According to TASK, NaFeAlH6 (space group P312) (-1.5% biaxial strain in the (0001) plane) has a conduction-band effective mass of 1.13 m_e.
According to DFT-PBEsol, FeSn2 (space group Fddd) (spins alternating (010) planes) has a crystallographic density Dx of 8.956 g/cc and an average nearest-neighbor distance ⟨dNN⟩ of 2.656 angstrom.
At the HSE06+D3(BJ) level, C18H10Cl2O2S2 (space group P-1) (-1.2% uniaxial strain along [100]) shows a V/N of 11.1 Å3/atom. As measured, unstrained C18H10Cl2O2S2 (P-1) has a volume of 11.20 Å³/atom (130 K, diffraction).
At the rVV10 level, C12H4F4Cl2Se2 (space group P-1) (-1% uniaxial strain along [010]) shows a theoretical band gap of 1.45 eV.
At the DFT-PBEsol level, MnCoF6 (space group R-3) shows a net spin moment of 0.00 μB per atom.
At the LAK level, 4H-Ge (+2% uniaxial strain along [0001]) shows a V/N of 24.7 Å3/atom. When unstrained Ge (Fd-3m) is measured, the volume is 22.64 Å³/atom (298 K, diffraction).
According to DFT-PBEsol, TiCo2As2 (space group P-3m1) has a DOS near EF (about ±0.2 eV) of 0.815 states/eV per atom.
According to PET-MAD-S 1.6 (machine-learned potential), LuAl2 (space group P6/mmm) has a V/N of 19.7 Å3/atom.